Simulation summary

Compound & Space group & Case & Functional & Remark & Average volume per atom [Å³ per atom] & experiment \\
\hline
cubic LaAlO3 & Pm-3m & at 3 GPa & PET-OMAD-S (machine-learned potential) & - & 10.7 & LaAlO3 (Pm-3m) at ambient pressure: volume 11.11 Å³/atom (diffraction) \\
rhombohedral Ga4Al3As7 & R3m & ordered, space group R3m, 29% unlike pairs & GGA-PBEsol & - & 22.8 & - \\
tetragonal bismuth antimonate (BiSbO4) & I41/a & - & PET-OMAD-S (machine-learned potential) & - & 13.5 & BiSbO4 (C2/c): volume 12.86 Å³/atom (293 K, diffraction) \\
cubic VPt3 & Pm-3m & - & GGA-PBE & - & 15.0 & volume 14.49 Å³/atom (diffraction) \\
orthorhombic TiRuO4 & Pmn21 & - & GGA-PBEsol & - & 10.4 & - \\
trigonal Cd2SSe & P3m1 & - & optB88-vdW & - & 27.6 & - \\
cubic perovskite strontium titanate & - & biaxially strained by -0.75% in the (111) plane & PET-OMAD-S (machine-learned potential) & - & 11.7 & unstrained SrTiO3 (Pm-3m): volume 11.91 Å³/atom (diffraction) \\
rhombohedral Cd4Te3Se & R3m & - & PET-OMat-S (machine-learned potential) & - & 27.9 & - \\
ilmenite cadmium titanate & R-3 & - & GGA-PBE & - & 12.3 & volume 11.85 Å³/atom (diffraction) \\
Os2FeSn & Fm-3m & - & GGA-PBEsol & - & 14.8 & - \\
In3Sb & Pmm2 & -3.6% biaxial strain in the (100) plane & r2SCAN meta-GGA & doubtful: it relaxed to a cell whose proportions differ from the given one's by over 8% & 26.4 & - \\
monoclinic Ti2PtPdSi4 & Pm & biaxially strained by -1.2% in the (100) plane & WC & - & 15.2 & - \\
rhombohedral PbSi4CGe4 & R3m & - & r2SCAN meta-GGA & - & 20.7 & - \\
hexagonal AuAg3 & P63/mmc & - & GGA-PBEsol & - & 16.7 & - \\
monoclinic AgBiO2 & C2/m & +1.2% strain applied along the [001] axis & PET-OMat-S (machine-learned potential) & - & 19.1 & - \\
cubic Cu2CdPb & Fm-3m & - & GGA-PBEsol & - & 17.7 & - \\
MnCuPd2 & Pmmm & - & GGA-PBE & not the ground state & 14.3 & - \\
rock-salt ZnO & Fm-3m & - & LAK & - & 10.1 & ZnO (P63mc): volume 11.90 Å³/atom (298 K, diffraction) \\
rhombohedral aluminum chloride (AlCl3) & R-3c & - & vdW-DF-cx & - & 19.8 & AlCl3 (C2/m): volume 22.09 Å³/atom (diffraction) \\
orthorhombic InGaTe2 & I222 & at 4 GPa & MACE-MPA-0 (machine-learned potential) & - & 27.3 & - \\
rutile GeO2 & P42/mnm & - & GGA-PBE & - & 9.6 & volume 9.20 Å³/atom (diffraction) \\
rhombohedral Hf3Zr2O10 & R-3m & at 12 GPa & GGA-PBEsol & - & 10.2 & - \\
Ba2HfPbO6 & P4/mmm & +1.2% uniaxial strain along [001] & r2SCAN meta-GGA & - & 15.2 & - \\
trigonal SnZnO2 & P3m1 & at 12 GPa & r2SCAN meta-GGA & - & 13.0 & - \\